{"formula": "DyCuCd", "sg": "P-62m, No. 189", "xc": "r2SCAN", "remark": "without LO-TO splitting", "highest-frequency Γ mode without LO–TO splitting [cm⁻¹]": 184}
{"formula": "IrNb3(PO4)6", "sg": "R3, No. 146", "xc": "r2SCAN", "highest infrared-active longitudinal optical mode frequency [cm⁻¹]": 1236}
{"formula": "scheelite-type calcium chromate", "case": "at 300 K", "xc": "r2SCAN", "50% quantile of the κ_L-weighted phonon frequency distribution for a 100 nm grain size [cm⁻¹]": 100, "90% quantile of the κ_L-weighted phonon frequency distribution for a 100 nm grain size [cm⁻¹]": 254}
{"formula": "CuPt-ordered Ga2AsP", "sg": "R3m, No. 160", "xc": "r2SCAN", "remark": "signs depend on the cell's orientation", "electronic EO coefficient r33^el [pm/V]": -2.80, "electronic EO coefficient r22^el [pm/V]": 1.99, "electronic EO coefficient r13^el [pm/V]": 1.42, "electronic EO coefficient r51^el [pm/V]": 1.42}
{"formula": "SrMgAsF", "sg": "P4/nmm, No. 129", "xc": "r2SCAN", "Fröhlich polaron constant α of conduction electrons": 1.65, "polaron binding energy for electrons [meV]": 48, "polaron-renormalized electron effective mass [m_e]": 0.53, "mean polar LO phonon energy [meV]": 28}
{"formula": "NaBaScSi2O7", "sg": "P21/m, No. 11", "xc": "r2SCAN", "Fröhlich polaron constant α of conduction electrons": 3.60, "polaron binding energy for electrons [meV]": 187, "polaron-renormalized electron effective mass [m_e]": 1.3, "mean polar LO phonon energy [meV]": 49}
{"formula": "MgCdSe2", "sg": "Pmc21, No. 26", "xc": "r2SCAN+rVV10 and r2SCAN", "Fröhlich polaron constant α of conduction electrons": 0.616, "polaron binding energy for electrons [meV]": 19, "polaron-renormalized electron effective mass [m_e]": 0.19, "valence-band Fröhlich constant": 1.58, "hole polaron binding energy [meV]": 49, "mean polar LO phonon energy [meV]": 31}
{"formula": "La4NiCo3O12", "sg": "P-1, No. 2", "case": "at 300 K", "xc": "r2SCAN+U", "κ_L ∥ a (within one 100 nm grain) [W/m-K]": 3.2, "grain-interior phonon thermal conductivity parallel to b at 100 nm grain size [W/m-K]": 3.0, "κ_L ∥ c (within one 100 nm grain) [W/m-K]": 2.4}
{"formula": "Mg3ZnS4", "sg": "P-43m, No. 215", "xc": "r2SCAN", "dω/dP of the highest-frequency phonon [cm-1/GPa]": 7.1, "mode gamma of the highest-energy phonon": 1.31, "lowest mode Grüneisen constant from 50 cm-1 upwards": -1.3, "K_0 [GPa]": 64}
{"formula": "BaAg2SiSe3S", "sg": "P1, No. 1", "xc": "r2SCAN and r2SCAN+rVV10", "remark": "signs depend on the cell's orientation", "electronic EO coefficient r43^el [pm/V]": 0.63, "electronic EO coefficient r11^el [pm/V]": -1.11, "electronic EO coefficient r22^el [pm/V]": -0.72, "electronic EO coefficient r32^el [pm/V]": 0.57, "electronic EO coefficient r53^el [pm/V]": 0.30, "electronic EO coefficient r21^el [pm/V]": 0.35}
{"formula": "alpha-strontium metasilicate", "sg": "C2/c, No. 15", "xc": "r2SCAN", "Fröhlich coupling constant α_h": 14, "electron Fröhlich coupling constant": 2.8}
{"formula": "CdIn2SnAs4", "sg": "I-42m, No. 121", "xc": "HSE06+SOC", "intrinsic carrier density at 300 K [cm^-3]": 2.7e+15, "intrinsic carrier density at 600 K [cm^-3]": 1.8e+17, "intrinsic carrier density at 900 K [cm^-3]": 1e+18}
{"formula": "Li2(BF4)F", "sg": "I41/amd, No. 141", "case": "p-type transport", "xc": "r2SCAN+SOC", "remark": "The holes are so heavy that they may hop rather than move in bands, which the calculation assumes", "Seebeck coefficient S at T = 900 K and doping concentration 1e+18 cm⁻³ [μV K⁻¹]": 943, "Seebeck coefficient S at T = 900 K and doping concentration 1e+19 cm⁻³ [μV K⁻¹]": 744, "Seebeck coefficient S at T = 900 K and doping concentration 1e+20 cm⁻³ [μV K⁻¹]": 546, "Seebeck coefficient S at T = 900 K and doping concentration 1e+21 cm⁻³ [μV K⁻¹]": 347}
{"formula": "Sr3SbN", "sg": "P63/mmc", "xc": "r2SCAN+SOC", "intrinsic carrier density at 600 K [cm^-3]": 3.4e+14, "intrinsic carrier density at 900 K [cm^-3]": 3.7e+16}
{"formula": "fluorite-type PtSn2", "xc": "PBEsol+SOC", "EPC constant λ": 0.35, "percentage of the electron-phonon coupling constant λ from the three lowest branches [%]": 64, "superconducting T_c [K]": 0.00, "superconducting critical temperature T_c (anisotropic calculation) [K]": 0.00, "electronic heat capacity coefficient renormalised by electron-phonon coupling [mJ/(K² mol of formula units)]": 3.3, "spin-summed density of states at the Fermi energy [per eV per atom]": 0.34}
{"formula": "Cu(PF6)F", "sg": "Imma", "xc": "r2SCAN", "high-frequency edge of the phonon DOS [cm⁻¹]": 985, "highest zone-center longitudinal optical phonon frequency [cm⁻¹]": 985, "average phonon wavenumber [cm⁻¹]": 384, "Debye temperature from the mean lattice vibrational frequency [K]": 737, "widest phononic band gap [cm⁻¹]": 63, "zero-point energy (ZPE) [meV atom⁻¹]": 71.5}
{"formula": "Ho3Mn3Ga2Si", "sg": "P-62m, No. 189", "xc": "r2SCAN", "rms vibrational amplitude of silicon in the c direction at 298 K [Å]": 0.077, "√⟨u_⊥c²⟩ of Si at 298 K [Å]": 0.098}
{"formula": "Mn4Ta2O9", "sg": "P-3c1, No. 165", "xc": "r2SCAN+U", "lattice vibrational free energy at 50 K [meV atom⁻¹]": 61, "lattice vibrational free energy at 100 K [meV atom⁻¹]": 60, "lattice vibrational free energy at 200 K [meV atom⁻¹]": 50, "lattice vibrational free energy at 298 K [meV atom⁻¹]": 32, "lattice vibrational free energy at 600 K [meV atom⁻¹]": -60, "lattice vibrational free energy at 1000 K [meV atom⁻¹]": -237}
{"formula": "FeTi4(PO4)6", "sg": "P-1", "xc": "r2SCAN+U", "net spin moment [μB/atom]": 0.11}
{"formula": "RhSbS", "sg": "P213, No. 198", "xc": "HSE06+SOC", "relaxation-time-normalized electrical conductivity of the undoped crystal at 900 K [×10¹⁸ per Ω m s]": 0.0035}
{"formula": "WMo3Se8", "sg": "P-6m2, No. 187", "case": "conduction electrons", "xc": "r2SCAN+SOC", "remark": "The undoped crystal's own electrons and holes change the coefficient by 10 μV/K or more up to 10¹⁸ per cm³ at 900 K, and the second set's often at heavier doping and lower temperature too. Those values hang on the gap, and on giving electrons and holes the same relaxation time. r2SCAN usually makes a gap too narrow", "Seebeck coefficient S at T = 300 K and doping concentration 1e+18 cm⁻³ [μV K⁻¹]": -574, "Seebeck coefficient S at T = 300 K and doping concentration 1e+19 cm⁻³ [μV K⁻¹]": -377, "Seebeck coefficient S at T = 300 K and doping concentration 1e+20 cm⁻³ [μV K⁻¹]": -192, "Seebeck coefficient S at T = 300 K and doping concentration 1e+21 cm⁻³ [μV K⁻¹]": -80}
{"formula": "Hf4AlSnC2", "sg": "P-6m2, No. 187", "xc": "PBEsol+SOC", "TCR at 300 K [% per K]": 0.39, "ρ(77 K) [μΩ cm]": 2.4, "lowest 8 nm nanowire resistivity among the three axes at 300 K [μΩ cm]": 27, "current-weighted electron mean free path at 300 K [nm]": 12, "Drude lifetime τ_D at T = 300 K [fs]": 18, "κ_e (Wiedemann–Franz, 300 K) [W/m-K]": 43}
{"formula": "aluminum tantalate (AlTaO4)", "sg": "Pnc2, No. 30", "case": "p-type transport", "xc": "r2SCAN+SOC", "Seebeck coefficient S at T = 300 K and doping concentration 1e+18 cm⁻³ [μV K⁻¹]": 631, "Seebeck coefficient S at T = 300 K and doping concentration 1e+19 cm⁻³ [μV K⁻¹]": 434, "Seebeck coefficient S at T = 300 K and doping concentration 1e+20 cm⁻³ [μV K⁻¹]": 241, "Seebeck coefficient S at T = 300 K and doping concentration 1e+21 cm⁻³ [μV K⁻¹]": 83}
{"formula": "KYBeF6", "sg": "P21/m, No. 11", "xc": "r2SCAN", "average self-force constant of K [N/m]": 33, "average self-force constant of Y [N/m]": 282, "average self-force constant of Be [N/m]": 304, "average self-force constant of F [N/m]": 128}
{"formula": "LaFeTeO6", "sg": "P-31c, No. 163", "xc": "r2SCAN+U", "high-frequency edge of the phonon DOS [cm⁻¹]": 717, "average phonon wavenumber [cm⁻¹]": 363, "Debye temperature from the mean lattice vibrational frequency [K]": 697, "widest phononic band gap [cm⁻¹]": 23, "zero-point energy (ZPE) [meV atom⁻¹]": 67.6, "c_v at 298 K [J/(g K)]": 0.406}
{"formula": "fischesserite (Ag3AuSe2)", "xc": "r2SCAN", "r2SCAN band gap at 300 K [eV]": 0.33, "measured": "band gap = 0.9 eV (powder, diffuse reflectance)"}
{"formula": "Na14Cd2O9", "sg": "P-3, No. 147", "xc": "r2SCAN", "optical permittivity ε_opt": 3.13, "ε_ionic": 4.17, "optical refractive index": 1.77, "double refraction": 0.002, "R (below E_g)": 0.077, "electronic contribution to the polarizability [Å³ per formula unit]": 36.4}
{"formula": "CuS3O9", "sg": "Cc, No. 9", "xc": "r2SCAN", "c_v at 298 K [J/(g K)]": 0.708}
{"formula": "Ti2Ru3Sb2", "sg": "R3m, No. 160", "xc": "r2SCAN", "rms vibrational amplitude of titanium in the c direction at 298 K [Å]": 0.065, "√⟨u_⊥c²⟩ of Ti at 298 K [Å]": 0.065, "rms vibrational amplitude of ruthenium in the c direction at 298 K [Å]": 0.057, "√⟨u_⊥c²⟩ of Ru at 298 K [Å]": 0.057, "rms vibrational amplitude of antimony in the c direction at 298 K [Å]": 0.061, "√⟨u_⊥c²⟩ of Sb at 298 K [Å]": 0.060}
{"formula": "aluminum phosphate (AlPO4)", "sg": "P21, No. 4", "xc": "r2SCAN", "total (electronic + ionic) dielectric constant": 3.8, "measured": "AlPO4 (phase not stated): static permittivity = 3 (microwave dielectric ceramic)"}
{"formula": "Nd3Si2O8Cl", "sg": "Pnma, No. 62", "xc": "r2SCAN", "c_v at 298 K [J/(g K)]": 0.392}
{"formula": "Cu2ZnSnSe3S", "sg": "P1, No. 1", "case": "p-type transport", "xc": "r2SCAN+SOC", "remark": "The undoped crystal's own electrons and holes change the coefficient by 10 μV/K or more up to 10¹⁸ per cm³ at 300 K, up to 10¹⁹ at 600 K and up to 10²⁰ at 900 K, and the second set's often at heavier doping and lower temperature too. Those values, of which some even have their sign reversed, hang on the gap, and on giving electrons and holes the same relaxation time. r2SCAN usually makes a gap too narrow. HSE06 gives these bands a gap of 0.86 eV", "Seebeck coefficient S at T = 600 K and doping concentration 1e+18 cm⁻³ [μV K⁻¹]": -87, "Seebeck coefficient S at T = 600 K and doping concentration 1e+19 cm⁻³ [μV K⁻¹]": 250, "Seebeck coefficient S at T = 600 K and doping concentration 1e+20 cm⁻³ [μV K⁻¹]": 276, "Seebeck coefficient S at T = 600 K and doping concentration 1e+21 cm⁻³ [μV K⁻¹]": 122}